Computed values

Calculations on Al2As3Sc (space group P-6m2, #187) with r²SCAN (remark: doubtful: it includes the strain energy of another functional's geometry) yield a formation energy of -0.67 eV per atom.

Calculations on MgH2TeO5 (space group C2/c) with r²SCAN yield a formation energy of -1.43 eV per atom.

Calculations on A15 Nb3Ge (space group Pm-3n) with r²SCAN yield a formation energy of -0.34 eV per atom.

Calculations on Cd4SSe2Te (space group P3m1, #156) with GGA-PBEsol yield a formation energy of -0.51 eV per atom.

With PW91, we obtain for LuPdGe (space group P63mc) a formation energy of -0.88 eV per atom.

Calculations on FeO3Sc (space group R3m, #160) with vdW-DF-C09 (remark: doubtful: it includes the strain energy of another functional's geometry) yield a formation energy of -2.31 eV per atom.

With LDA, we obtain for Al3Ni3YZr2 (space group Cm, #8) (remark: doubtful: it includes the strain energy of another functional's geometry) a formation energy of -0.64 eV per atom.

Experiment gives SrWO4 (I41/a) a formation enthalpy of -398.3 kcal/mol (298 K). Calculations on SrWO4 (strontium tungstate) (space group I4_1/amd, #141) with GGA-PBE yield a formation energy of -2.67 eV per atom.

With LDA, we obtain for N4NbTaTi2 (space group R3m, #160) (remark: doubtful: it includes the strain energy of another functional's geometry) a formation energy of -2.00 eV per atom.

In the lab, Ni2B (I4/mcm) shows a formation enthalpy of -63.8 kJ/mol (tetragonal, 298 K). With PET-OMat-S (machine-learned potential), we obtain for Ni2B (dinickel boride) (space group I4/mcm, #140) a formation energy of -0.28 eV per atom.

With GGA-PBEsol, we obtain for ordered Sn0.375Si0.625 (space group Cm, #8) a formation energy of 0.11 eV per atom.

Calculations on Mg3O7Zn4 (space group Imm2, #44) with GGA-PBEsol yield a formation energy of -1.98 eV per atom.

With rev-vdW-DF2, we obtain for WMo3S8 (space group Imm2) a formation energy of -1.02 eV per atom.

With MACE-MPA-0 (machine-learned potential), we obtain for CaFe4Hf (space group F-43m, #216) a formation energy of 0.02 eV per atom.

With r²SCAN, we obtain for RhRu3 (space group Pm-3m, #221) a formation energy of 0.08 eV per atom.

With GGA-PBE, we obtain for C3Nb2Ta (space group C2/m, #12) (C2/m order) a formation energy of -0.63 eV per atom.

Measurements on PtSi (Pnma) find a formation enthalpy of -120 kJ/mol, or -0.62 eV/atom (298.15 K). With GGA-PBE, we obtain for orthorhombic platinum silicide a formation energy of -0.66 eV per atom.

Calculations on AgW2 (space group Cmmm, #65) with GGA-PBE yield a formation energy of 0.56 eV per atom.

With SevenNet-l3i5 (machine-learned potential), we obtain for pyrite platinum diphosphide a formation energy of -0.71 eV per atom.

Calculations on PtSi4Ta3 (space group Pm, #6) with GGA-PBEsol yield a formation energy of -0.39 eV per atom.

With GGA-PBEsol, we obtain for AlNbO4 (aluminum niobate) (space group P-42_1m, #113) (remark: doubtful) a formation energy of -2.76 eV per atom.

Calculations on AlIn2N2P (space group Pm, #6) with GGA-PBE (remark: doubtful: it includes the strain energy of another functional's geometry) yield a formation energy of -0.13 eV per atom.

With PET-OMat-S (machine-learned potential), we obtain for Cd6S3SeTe2 (space group P3m1, #156) a formation energy of -0.55 eV per atom.

With MACE-MPA-0 (machine-learned potential), we obtain for Al2Ga3InP6 (space group Cm, #8) a formation energy of -0.45 eV per atom.